Calculated properties

According to r²SCAN+rVV10, CaSb2Te4 (space group R-3m) has a ΔE_f of -0.60 eV per atom.
At the r²SCAN, with independent particles level, SrCdBi2 (space group I4/mmm) shows an extinction coefficient k of the film at 248 nm of 2.57 and a film refractive index at 248 nm of 1.20.
At the r2SCAN level, Zr2Se (space group Pnnm) shows a net spin moment of 0.00 Bohr magnetons per atom.
At the r2SCAN level, the (10-11) surface of Hf2SnC MAX phase (space group P63/mmc) shows an E_surf of 1.85 J m-2.
According to vdW-DF3-opt2, rucklidgeite (PbBi2Te4) (space group R-3m) has a net spin moment of 0.00 Bohr magnetons per atom.
At the optB86b-vdW level, HfBiH (space group P-6m2) shows an atomic volume of 16.8 A^3/atom.
At the r2SCAN level, Li2Pr2Ge3 (space group Cmcm) shows an atomic volume of 21.0 A^3/atom. Experiment gives it a volume of 20.53 Å³/atom (200 K, diffraction).
According to r²SCAN+U, Ca3LaCr2Ti2O12 (space group P1) has a bulk modulus K of 190 GPa.